Simulation summary

| Compound | Space group | System | Functional | Remark | Volume [Å³ per atom] | lab value |
|---|---|---|---|---|---|---|
| cubic intermetallic AuCu | Pm-3m | biaxially strained by -2.4% in the (001) plane | CHGNet 0.3.0 (machine-learned potential) | - | 15.0 | unstrained AuCu (P4/mmm): volume = 14.39 Å³/atom (diffraction) |
| orthorhombic ScB<sub>3</sub>N<sub>4</sub> | Amm2 | - | GFN1-xTB (tight binding) | - | 7.3 | - |
| CaLa2O4 | Fd-3m | - | PBEsol | - | 18.2 | - |
| trigonal intermetallic In<sub>2</sub>CuAu<sub>3</sub>Sn<sub>3</sub> | P3m1 | - | r²SCAN | - | 22.9 | - |
| monoclinic lanthanum iridium germanide La<sub>2</sub>IrGe | P2<sub>1</sub>/m | - | SevenNet-0 (machine-learned potential) | doubtful: it relaxed to a cell whose proportions differ from the given one's by over 8% | 26.3 | - |
| monoclinic AuP<sub>3</sub>O<sub>8</sub> | C2/m | - | HSE06 | - | 13.5 | - |
| monoclinic thallium copper titanium selenide TlCuTiSe<sub>3</sub> | P2<sub>1</sub>/m | - | HSE06 | - | 23.2 | - |
| tetragonal lanthanum silver oxide LaAgO | P4/nmm | - | r²SCAN | - | 21.3 | - |